{"compound": "ordered SrSe0.75S0.25", "space_group": "Pm-3m", "method": "LDA", "mh* (harmonic average over directions) [mₑ]": 0.394, "isotropic shear modulus μ (Hill approximation) [GPa]": 32.61, "VRH-averaged elastic modulus E [GPa]": 80.87, "highest Γ-point phonon frequency of the simulation cell [cm-1]": 173.1, "SrSe–SrS mixing energy (Fm-3m endmembers as reference) [meV per atom]": 10.41, "Poisson's ratio (Hill)": 0.240}
{"compound": "Mo4S5Se2Te", "space_group": "Pm", "method": "PET-MAD-S 1.6+D3(BJ) (machine-learned potential)", "isotropic shear modulus μ (Hill approximation) [GPa]": 32.69, "VRH-averaged elastic modulus E [GPa]": 79.37, "highest Γ-point phonon frequency of the simulation cell [cm-1]": 426.3, "Mo4S5Se3–Mo4S5Te3 mixing energy (Pm endmembers as reference) [meV per atom]": -0.730, "Poisson's ratio (Hill)": 0.214}
{"compound": "Mo3S2Se6W", "space_group": "P3m1", "system": "neutral Se vacancy defect (site 4 of 6), vs. pure elements, 36 atoms/cell", "method": "LDA", "remark": "doubtful: it includes the strain energy of another functional's geometry", "energy of formation [eV]": 3.0}
{"compound": "CoNiSi2 (010)", "space_group": "Pmn2_1", "system": "15.4 Å thick layer", "method": "LDA", "electron work function [eV]": 5.1}
{"compound": "NbS2Te2W", "space_group": "Cm", "method": "rev-vdW-DF2", "mean atomic volume [A^3/atom]": 22}
{"compound": "C2TaTi (110)", "space_group": "P4/mmm", "system": "8.8 Å thick layer", "method": "PBEsol", "electron work function [eV]": 3.9}
{"compound": "GaSe", "system": "sheet, under -0.8% of biaxial strain in its plane", "method": "revPBE+D3(BJ)", "valence band maximum below the vacuum level [eV]": 5.8}
{"compound": "A-type yttrium(III) oxide (0001)", "space_group": "P-3m1", "system": "5.9 Å thick layer", "method": "PBE", "valence band maximum below the vacuum level [eV]": 6.3}
{"compound": "ClHOPb", "space_group": "C2/m", "system": "ultrathin sheet, 2 monolayers", "method": "PBE0@PBE", "calculated band gap [eV]": 4.6}
{"compound": "CSi3", "space_group": "P-4m2", "method": "LDA", "mean density of states in a window of roughly ±0.4 eV centred on EF [states/eV per atom]": 0.129}
{"compound": "GaAlP2", "space_group": "Pm", "system": "neutral Ga vacancy (site 3 of 3), 24-atom cell, from the pure elements", "method": "PBE", "remark": "doubtful: it includes the strain energy of another functional's geometry", "energy of formation [eV]": 4.2}
{"compound": "MoP", "space_group": "P3m1", "system": "As substituting for P, under -0.8% of biaxial strain in the (0001) plane, 1 in 18", "method": "PBE", "mean density of states in a window of roughly ±0.4 eV centred on EF [states/eV per atom]": 0.395}
{"compound": "Ag2CoCu", "space_group": "Ama2", "method": "PBEsol", "mean atomic volume [A^3/atom]": 14}
{"compound": "NbO8TaY2", "space_group": "C2", "system": "neutral O self-interstitial, 24-atom simulation cell", "method": "PBE", "maximum atomic displacement in the host lattice [Å]": 0.860}
{"compound": "face-centered cubic platinum (001)", "system": "15.6 Å thick layer", "measured": "Pt (Fm-3m): mean surface energy 2.49 J/m² (by extrapolating the liquid's surface tension to 0 K)", "method": "PBEsol", "remark": "doubtful: it includes the strain energy of another functional's geometry", "surface energy per unit area [J/m^2]": 2.3}
{"compound": "HfSSe", "system": "ultrathin sheet, at an in-plane biaxial strain of +2.4%", "method": "PBEsol", "remark": "doubtful", "electron affinity (EA) [eV]": 5.0}
{"compound": "epsilon-Ti2N", "space_group": "P42/mnm", "system": "(001) surface, 6.0 Å film", "method": "PBEsol", "mean density of states in a window of roughly ±0.2 eV centred on EF [states/eV per atom]": 1.062}
{"compound": "C3MoTa2", "space_group": "C2/m", "method": "r2SCAN+rVV10", "mean density of states in a window of roughly ±0.4 eV centred on EF [states/eV per atom]": 0.384}
{"compound": "tantalum diphosphide", "space_group": "I4/mmm", "system": "neutral B interstitial, 27-atom simulation cell", "method": "PBE", "mean density of states in a window of roughly ±0.4 eV centred on EF [states/eV per atom]": 0.379}
{"compound": "Hf2S3Se4Sn2Te", "space_group": "P1", "method": "PET-OMat-S (machine-learned potential)", "transverse wave speed cT in a polycrystalline solid [km s⁻¹]": 1.100, "ΘD (elastic) [K]": 111.5}
{"compound": "GeSi3", "space_group": "P3m1", "system": "(11-20) surface, 3.8 Å film, hydrogen-capped", "method": "PBEsol", "valence band maximum below the vacuum level [eV]": 5.6}
{"compound": "Bi2Ca", "system": "(001) surface slab, thickness ≈ 9 Å, Ba substituted for the outermost Ca", "method": "PBEsol", "mean nearest-neighbor separation [Å]": 3.150, "thickness between the outermost atoms [Å]": 7.681, "distance from a substituent to the closest unsubstituted atom of the slab [Å]": 3.510}
{"compound": "Au2Br3Cl3Cs2 (110)", "space_group": "Fmm2", "system": "8.0 Å thick layer", "method": "HSE06@PBE", "remark": "doubtful: the k-mesh, or the interpolation on it, may be too coarse", "calculated band gap [eV]": 2.4}
{"compound": "Ge2O6Ti (001)", "space_group": "C2", "system": "17.6 Å thick layer", "method": "HSE06", "calculated Eg^dir [eV]": 5.691}